Simulation summary

Calculations on hexagonal NbCoSi [P6̄2m] with r²SCAN (remark: doubtful: it includes the strain energy of another functional's geometry) yield an E_form of -0.49 eV per atom.

With PBEsol, we obtain for hexagonal CsPdBr₃ [P6₃/mmc] an E_form of -1.00 eV per atom.

Calculations on NbAu [P4/mmm] (-1% biaxial strain in the (001) plane) with optB88-vdW yield a cell volume per atom of 17.6 Å³ per atom.

Calculations on trigonal Cr₂TiW₂N₅ [P3m1] (+1% (0001) biaxial strain) with PBEsol yield an out-of-plane strain ε_⊥ for the (0001) orientation of -0.345 %.

With LDA+U, we obtain for monoclinic Ba₂MnB₂O₆ [C2/m] (nonmagnetic calculation) (remark: doubtful: it includes the strain energy of another functional's geometry) an energy referenced to the solution from a ferromagnetic initial guess of 3762 meV per Mn atom.

With PBEsol, we obtain for hexagonal CoPd₅ [P6̄2m] (120-degree spiral spin configuration) an avg. NN distance r_NN of 2.679 angstrom.

With PET-OMat-S (machine-learned potential), we obtain for orthorhombic TaMo₃ [Immm] a cell volume per atom of 16.3 Å³ per atom.

With PBEsol, we obtain for rhombohedral InAlS₃ [R3c] (-1% (0001) biaxial strain) an E_strained − E_unstrained of 2.379 meV/atom and an average in-plane stress (σ_xx + σ_yy)/2 (tensile > 0) of -1.937 GPa.

With r²SCAN, we obtain for Ca6Y2O [Fm-3m] a N(E) within ~0.2 eV of E_F of 1.213 states/eV per atom.

Calculations on tetragonal Hf₅RhRu₄ [P4/mmm] (+2% (001) biaxial strain) with LAK (remark: doubtful) yield a N(E) within ~0.2 eV of E_F of 0.282 states/eV per atom.

Calculations on rhombohedral Pt₂AuSn₄ [R3̄m] with r²SCAN yield an E_form of -0.42 eV per atom.

With r²SCAN, we obtain for orthorhombic Ba₃ZnAlSn₂ [Imm2] a N(E) within ~0.2 eV of E_F of 0.529 states/eV per atom, a VRH shear modulus G of 18.71 GPa, an E_VRH of 46.94 GPa, a Poisson's ratio (Voigt–Reuss–Hill average) of 0.255, a longitudinal sound velocity v_l (polycrystalline) of 3.394 km/s and a polycrystalline shear wave velocity of 1.948 km/s.

With PBEsol, we obtain for tetragonal MnPt₂ [I4₁/amd] an E_form of -0.35 eV per atom.

With PBEsol, we obtain for tetragonal Nb₄VRh₅ [P4/mmm] a N(E) within ~0.2 eV of E_F of 0.885 states/eV per atom.

With PBEsol, we obtain for tetragonal LiSr₂CuO₄ [P4/mmm] a harmonic average of the effective mass of holes over crystal directions of 0.979 m_0, a VRH shear modulus G of 57.19 GPa, an E_VRH of 144.6 GPa, an elastic tensor component C11 of 245.1 GPa, an elastic tensor component C12 of 44.45 GPa and an elastic tensor component C13 of 41.18 GPa.

Calculations on monoclinic Y₄CuO₇ [C2/m] with r²SCAN yield a lattice constant a of 12.50 angstrom, a b-axis length of 3.847 angstrom, a c lattice constant of 8.885 angstrom, a calculated density of 5.710 g/cm³, an avg. NN distance r_NN of 2.111 angstrom and an angle between the a and c axes of the conventional cell of 133.7 degrees.

Calculations on W2V2STe7 [P3m1] (+2% biaxial strain in the (0001) plane) with PBEsol+DMFT yield a largest screened d-shell local moment in the paramagnetic phase of 0.823 μ_B, a largest instantaneous d-shell moment m_inst of 2.030 μ_B and a quasiparticle mass enhancement 1/Z of 1.832.

Calculations on MnAl6 [Cmcm] (+1.2% shear strain between [001] and [100]) with PBEsol yield a N(E) within ~0.4 eV of E_F of 0.343 states/eV per atom, an E_strained − E_unstrained of 0.381 meV/atom and a shear stress σ_s of 0.684 GPa.

Calculations on VWGe4 [C2/m] with r²SCAN yield a cell volume per atom of 14.8 Å³ per atom.

Calculations on trigonal BiGaSeO₆ [P312] (same cell size and shape as BiGaTeO₆) with LDA yield a m_e* of 0.79 m_0.

Calculations on SrPd2GaAl [I-4m2] with r²SCAN yield a cell volume per atom of 20.2 Å³ per atom.

With HSE12, we obtain for beta′-MoO₃ a calculated direct gap E_g,dir of 3.140 eV. Experimentally, MoO3 (orthorhombic alpha-MoO3, Pnma) has a smallest direct gap of 3.2 eV (nanostructure, diffuse reflectance spectroscopy).

Calculations on triclinic WSCl₄ [P1̄] with HSE06+D3(BJ) yield a calculated energy band gap of 2.78 eV.

With PBEsol, we obtain for In4Al2P3Sb2As [R3] (remark: doubtful: it includes the strain energy of another functional's geometry) an E_form of -0.16 eV per atom.